Benchmark for K2NaMoF6 (Fm-3m)

Volume. Experiment gives 15.36 Å³/atom (diffraction). Calculations give 15.25 Å³/atom with r2SCAN, 15.34 Å³/atom with r2SCAN+U, 16.41 Å³/atom with PET-OMat-S (machine-learned potential) and 16.16 Å³/atom with PBE.

Density. Experiment gives 3.2 g/cm³ (elpasolite, powder). Calculations give 3.39 g/cm³ with r2SCAN, 3.37 g/cm³ with r2SCAN+U and 3.2 g/cm³ with PBE.

Lattice constant a. In the lab it is 8.501 Å (diffraction) and 8.5 Å (elpasolite, powder diffraction). Calculations give 8.642 Å with PBE.